Simulation summary

r²SCAN+rVV10 gives PdZnF6 (#14) a volume per atom of 13 Å3/atom. Measurements on PdZnF6 (R-3) find a volume of 12.10 Å³/atom (diffraction).